{"compound": "InN", "method": "M05-2X", "theoretical largest energy gap near the Fermi level [eV]": 3.820, "theoretical ε(lowest unoccupied) − ε(highest occupied) [eV]": 3.820, "experimental value": "band gap 0.67 eV"}
{"compound": "O₄SiZn₂-V", "space_group": "Imma, #74", "system": "Ag_Zn defect (site 2 of 3), on 1 of 8 sublattice sites", "method": "r²SCAN+rVV10", "remark": "doubtful", "theoretical largest energy gap near the Fermi level [eV]": 1.719, "experimental value": "undoped O4SiZn2 (willemite, R-3): band gap 5.4 eV"}
{"compound": "Cl₂INa", "space_group": "R3̄m, #166", "method": "DD-r²SCANH", "theoretical largest energy gap near the Fermi level [eV]": 3.710, "theoretical ε(lowest unoccupied) − ε(highest occupied) [eV]": 3.710}
{"compound": "Rb₂S₃Si", "space_group": "C2/m, #12", "method": "HISS+SOC", "theoretical largest energy gap near the Fermi level [eV]": 4.436, "theoretical ε(lowest unoccupied) − ε(highest occupied) [eV]": 4.436}
{"compound": "stannite-type Cu₂HgSe₄Sn", "system": "Ru_Sn defect, on 1 of 5 sublattice sites", "method": "MN15", "remark": "doubtful", "theoretical largest energy gap near the Fermi level [eV]": 1.511, "theoretical ε(lowest unoccupied) − ε(highest occupied) [eV]": 1.511, "experimental value": "undoped Cu2HgSe4Sn (stannite, I-42m): band gap 0.17 eV (300 K, direct)"}
{"compound": "ordered SnS₁.₅Se₀.₅", "space_group": "P3m1, #156", "method": "PBE0", "theoretical largest energy gap near the Fermi level [eV]": 2.166, "theoretical ε(lowest unoccupied) − ε(highest occupied) [eV]": 2.166}
{"compound": "SrSnO3", "space_group": "Imma", "method": "HSEsol", "theoretical largest energy gap near the Fermi level [eV]": 3.382, "theoretical ε(lowest unoccupied) − ε(highest occupied) [eV]": 3.382, "experimental value": "SrSnO3 (Pnma): band gap 4.1 eV"}
{"compound": "CaMo6Te6", "space_group": "P-6", "system": "neutral Te vacancy (site 1 of 2), 26-atom cell", "method": "PBE0", "theoretical largest energy gap near the Fermi level [eV]": 1.014, "theoretical ε(lowest unoccupied) − ε(highest occupied) [eV]": 1.014}
{"compound": "Hf3ZrS4Se4", "space_group": "P2/m", "system": "neutral Se vacancy (next to 1 Hf and 2 Zr), 24-atom cell", "method": "DD-r²SCANH", "remark": "doubtful: the moment doesn't fit the electron count, so bands are partly filled on this k-mesh", "theoretical largest energy gap near the Fermi level [eV]": 0.318, "theoretical ε(lowest unoccupied) − ε(highest occupied) [eV]": 0.000, "net spin magnetic moment per cell [μB]": 1.5, "highest spin moment of any atom [μB]": 0.266}
{"compound": "SSeTe₂W₂", "space_group": "P3m1, #156", "system": "V_W[0] defect (next to 3 S and 3 Te), periodic cell with 24 atoms", "method": "RS-DDH", "remark": "doubtful", "theoretical largest energy gap near the Fermi level [eV]": 0.216, "theoretical ε(lowest unoccupied) − ε(highest occupied) [eV]": 0.216}
{"compound": "Cd₅Hg₂S₆Se", "space_group": "Imm2, #44", "system": "Ga_Cd defect (site 3 of 5), on 1 of 10 sublattice sites", "method": "r²SCAN+rVV10", "theoretical largest energy gap near the Fermi level [eV]": 0.345, "theoretical ε(lowest unoccupied) − ε(highest occupied) [eV]": 0.000}
{"compound": "Hf₂S₄Se₂Zr", "space_group": "P3m1, #156", "method": "HSE06+D3(BJ)", "theoretical largest energy gap near the Fermi level [eV]": 1.129, "theoretical ε(lowest unoccupied) − ε(highest occupied) [eV]": 1.129}
{"compound": "Ag₂GeS₃", "space_group": "Cmc2₁, #36", "system": "Cd_Ag defect, dopant: Cd, 25%", "method": "DFT-HSE06", "theoretical largest energy gap near the Fermi level [eV]": 1.425, "theoretical ε(lowest unoccupied) − ε(highest occupied) [eV]": 0.000, "experimental value": "undoped Ag2GeS3 (Cmc21): band gap 1.98 eV (optical absorption edge)"}
{"compound": "Ba2LuBiO6", "space_group": "C2/m", "system": "neutral Ba vacancy, 30-atom cell", "method": "DFT-HSE06", "theoretical largest energy gap near the Fermi level [eV]": 2.705, "theoretical ε(lowest unoccupied) − ε(highest occupied) [eV]": 0.000, "net spin magnetic moment per cell [μB]": 2, "highest spin moment of any atom [μB]": 0.195}
{"compound": "Ba₂Bi₂O₇", "space_group": "Imma, #74", "system": "Rb_Ba defect (site 2 of 2), on 1 of 8 sublattice sites", "method": "DFT-HSE06", "theoretical largest energy gap near the Fermi level [eV]": 1.405, "theoretical ε(lowest unoccupied) − ε(highest occupied) [eV]": 0.000}
{"compound": "1T-PtS₂", "method": "DFT-HSE06", "theoretical largest energy gap near the Fermi level [eV]": 1.210, "theoretical ε(lowest unoccupied) − ε(highest occupied) [eV]": 1.210, "experimental value": "band gap 0.95 eV (layer-type structure)"}
{"compound": "F₄InSc", "space_group": "C2/c, #15", "system": "Hg_In defect, on 1 of 6 sublattice sites", "method": "DD-RSH-CAM", "remark": "doubtful: a hybrid seldom loses a moment, so this one has probably kept a false state from its start", "theoretical largest energy gap near the Fermi level [eV]": 2.799, "theoretical ε(lowest unoccupied) − ε(highest occupied) [eV]": 0.000, "net spin magnetic moment per cell [μB]": 0.000, "highest spin moment of any atom [μB]": 0.000}
{"compound": "2H beta-GaSe", "method": "DD-RSH-CAM", "theoretical largest energy gap near the Fermi level [eV]": 2.199, "theoretical ε(lowest unoccupied) − ε(highest occupied) [eV]": 2.199, "experimental value": "band gap 2.0 eV"}
{"compound": "BaBiO₆SbSr", "space_group": "R3, #146", "system": "Ge_Bi defect, on 1 of 4 sublattice sites", "method": "TM", "theoretical largest energy gap near the Fermi level [eV]": 0.629, "theoretical ε(lowest unoccupied) − ε(highest occupied) [eV]": 0.000}
{"compound": "Hg₂S₃SeZn₂", "space_group": "Cm, #8", "method": "PBE0-1/3", "theoretical largest energy gap near the Fermi level [eV]": 2.660, "theoretical ε(lowest unoccupied) − ε(highest occupied) [eV]": 2.660}
{"compound": "Ga₂O₃", "space_group": "R3m, #160", "system": "Sn_Ga defect (5-fold site), on 1 of 14 sublattice sites", "method": "LAK", "theoretical largest energy gap near the Fermi level [eV]": 2.413, "theoretical ε(lowest unoccupied) − ε(highest occupied) [eV]": 0.000, "experimental value": "undoped Ga2O3 (C2/m): band gap 4.8 eV (approximate)"}
{"compound": "majindeite (Mg₂Mo₃O₈)", "system": "In_Mo defect, on 1 of 6 sublattice sites", "method": "DFT-HSE06", "theoretical largest energy gap near the Fermi level [eV]": 0.800, "theoretical ε(lowest unoccupied) − ε(highest occupied) [eV]": 0.000}
{"compound": "GaInPSb", "space_group": "I2₁2₁2₁, #24", "method": "PBE0", "theoretical largest energy gap near the Fermi level [eV]": 1.560, "theoretical ε(lowest unoccupied) − ε(highest occupied) [eV]": 1.560}
{"compound": "α-HgS", "system": "Au_Hg defect, on 1 of 12 sublattice sites", "method": "HSE06+D3(BJ)", "theoretical largest energy gap near the Fermi level [eV]": 1.434, "theoretical ε(lowest unoccupied) − ε(highest occupied) [eV]": 0.000, "experimental value": "undoped HgS (P3121): band gap 2.0 eV (red form)"}